Computed values

ordered Mg0.5Zn0.5O [No. 156] by PBE0@PBE => calculated band gap 3.85 eV; vs experimental value: Mg0.5Zn0.5O (alloy, P63mc): band gap = 4.5 eV (film)
hcp Y [No. 194], biaxial ε∥ = +2.4%, (0001) plane by DFT-PBE => lowest optical phonon at the zone centre (negative if imaginary) 92.40 cm⁻¹
LiNbO3-type ZnGeO3 [R3c] by SevenNet-0 (machine-learned potential) => formation energy -1.52 eV/atom
Ti3NbSi2Ge2 [No. 6], biaxial ε∥ = +3%, (001) plane by r2SCAN+D3(BJ) (remark: doubtful: it includes the strain energy of another functional's geometry) => energy relative to the unstrained cell 23.88 meV/atom
Ta2LaCs2O8 [No. 123] by DFT (r2SCAN) (remark: doubtful: the average over energy may be far from the value at the Fermi level itself, and can even change the other way) => density of states within about 0.4 eV of the Fermi level 0.380 states/eV per atom
ordered In0.5Al0.5Sb [No. 156] by hybrid DFT (HSE06) => calculated smallest direct gap 0.939 eV
Mo2ZrO8, free-standing 2D crystal by PBE+D2 => calculated smallest direct gap 3.402 eV
ordered Ta0.5Nb0.5P [No. 156] by rSCAN (remark: doubtful) => density of states within about 0.2 eV of the Fermi level 0.410 states/eV per atom
cubic perovskite HfCaO3 [No. 221], under 3 GPa by DFT (LDA) (remark: doubtful) => hole mass (harmonic mean over directions) 1.195 m_e
HfCuNaSe3 [No. 62], +3.6% uniaxial deformation along [001], cell otherwise fixed by PET-OMat-S (machine-learned potential) => energy relative to the unstrained cell 7.585 meV/atom, uniaxial stress, positive in tension 2.885 GPa
ordered PtGe0.5Si0.5 [No. 26], under +3.38% shear between [001] and [100] by DFT-PBEsol => density of states within about 0.2 eV of the Fermi level 0.235 states/eV per atom, energy relative to the unstrained cell 3.303 meV/atom, shear stress 2.006 GPa
BiNi2Sb [No. 187] by SevenNet-0 (machine-learned potential) => volume 18.6 Å³/atom
Na6SbBi [No. 187] by PET-MAD-S 1.6 (machine-learned potential) => elastic constant C44 6.40 GPa, Poisson's ratio (Hill average) 0.266, longitudinal speed of sound in a polycrystal 3.253 km/s, transverse speed of sound in a polycrystal 1.837 km/s, elastic Debye temperature 196.0 K
HfSnVSe6 [No. 156] by DFT (LDA) => net magnetic moment 0.12 μB/atom
HgCdAsCl [No. 156] by MACE-MPA-0 (machine-learned potential) => formation energy -0.29 eV/atom
ZrN [P63/mmc] by AM05 (remark: doubtful) => mean Fermi velocity 4.619 10⁵ m/s
cubic perovskite ZnRbF3, under +0.75% shear between [110] and [001] by revPBE => calculated smallest direct gap 5.422 eV
PtKCsCl3Br3 [No. 160], fixed CsRbPtCl3Br3 cell by DFT-PBE => bulk modulus 7 GPa
CrPS4, free-standing 2D crystal, biaxial in-plane strain ε = +0.5% by DFT-PBEsol => calculated band gap 0.63 eV
ZrNbBa2O6 [No. 123] by DFT-PBEsol (remark: without LO-TO splitting) => highest zone-center phonon frequency 648 cm-1
Sb5Ga2N7 [No. 160] by PET-OMat-S (machine-learned potential) (remark: doubtful: it relaxed to a cell whose proportions differ from the given one's by over 8%) => formation energy 0.39 eV/atom
Sc3Al2InN6 [P-1], P-1 order with 43% unlike pairs by PBE0 => calculated band gap 3.32 eV
Mn [No. 225] by LAK => density of states at the Fermi level 1.180 states/eV per atom, mean Fermi velocity 4.333 10⁵ m/s
B2PN [No. 115], biaxial ε∥ = -2.4%, (001) plane by DFT (r2SCAN) => hole mass (harmonic mean over directions) 0.249 m_e, energy relative to the unstrained cell 17.30 meV/atom, mean in-plane stress, positive in tension -13.45 GPa